Calculated properties

compound	space group	case	functional	remark	result	experiment
AlInMgO₆Sn	R3, No. 146	-	HSE	-	ΔE_f -2.27 eV per atom	-
Co₃Ge₃SiV	R3, No. 146	-	HSE	-	theoretical band gap E_g 0.00 eV	-
GeMg₂P₄Sn	I-4, No. 82	-	r²SCAN	-	volume 23.4 Å3/atom	-
AlCr₂O₆Y	R3, No. 146	ordered R3 structure with 50% unlike-atom pairs	r2SCAN+rVV10	not the ground state	net magnetization 0.60 Bohr magnetons per atom	-
Br₂IRb	R-3m, No. 166	-	PBEsol+D3	-	theoretical band gap E_g 1.86 eV	-
AgCu₃Zn	C2/c, No. 15	-	PET-OMat-S (machine-learned potential)	-	bulk modulus K 118 GPa	-
ZnAl4Sb4S	R3m	-	GGA-PBEsol	-	harmonic average of the effective mass of holes over crystal directions 0.185 m_0	-
BaSF	C2/m	-	HSE	-	lattice parameter along the a axis 6.104 angstrom; lattice parameter b 6.207 angstrom; unit-cell edge length c 7.440 angstrom; density ρ 4.563 g/cm³; mean NN distance 2.460 angstrom; conventional unit cell angle β 103.4 deg	a = 6.101 Å (single crystal, 293 K, single-crystal X-ray diffraction, on the paper's own axes)
CsHfI3	P63/mmc	-	MACE-MPA-0 (machine-learned potential)	-	volume 41.9 Å3/atom	-
CaCu₃Te₄	P-43m, No. 215	-	MVS	-	near-Fermi-level density of states (DOS, window half-width ≈ 0.2 eV) 0.810 states/eV per atom	-
Cs2RbCoO6	Fm-3m	-	rev-vdW-DF2	-	largest on-site spin moment 1.502 μB	-
MnMoVW	P4/nmm, No. 129	-	GGA-PBEsol	-	volume 13.6 Å3/atom	-
Nb4TaC5	I4/m	-	MS0	-	theoretical band gap E_g 0.00 eV	-
LiO₄RbW	P6₃, No. 173	with the lattice vectors of RbLiCrO₄	HSE	-	theoretical minimum vertical band gap 6.496 eV; Hill shear modulus 6.00 GPa; VRH Young's modulus 17.21 GPa; C11 51.62 GPa; C12 39.41 GPa; C13 34.18 GPa	-
AgPt	Fd-3m, No. 227	-	HSE	-	theoretical band gap E_g 0.00 eV	-
AgAlMg₂Te₄	I-42m, No. 121	-	vdW-DF-cx	-	ΔE_f -0.53 eV per atom	-
Co₂NiRh	Pmm2, No. 25	-	GGA-PBEsol	-	frequency of the lowest Γ-point optical mode (negative values denote imaginary frequencies) 127.9 1/cm	-
CaCoNiSi₂	Imma, No. 74	-	SevenNet-0 (machine-learned potential)	-	speed of sound (shear waves, polycrystal) 3.010 km/s; θ_D from the mean sound velocity 405.7 K	-
CrCsS₇Sb₂	C2, No. 5	ferromagnetic alignment	GGA-PBEsol	-	volume 29.4 Å3/atom	-
AgH₆MnNa	F-43m, No. 216	-	GGA-PBEsol	without LO-TO splitting	highest Γ-point phonon frequency 1714 1/cm	-
InGaSe2	P42/m	-	GGA-PBEsol	-	ΔE_f -0.32 eV per atom	-
AuI₆Na	P-1, No. 2	-	r2SCAN+SOC	-	m_e* 1.40 m_0	-
CuHfInIr	F-43m, No. 216	-	SCAN	-	near-Fermi-level density of states (DOS, window half-width ≈ 0.2 eV) 0.559 states/eV per atom; mean Fermi velocity ⟨v_F⟩ 4.714 10⁵ m/s	-
Fe2Cu3Ge	P63/mmc	-	WC	-	ΔE_f 0.16 eV per atom	-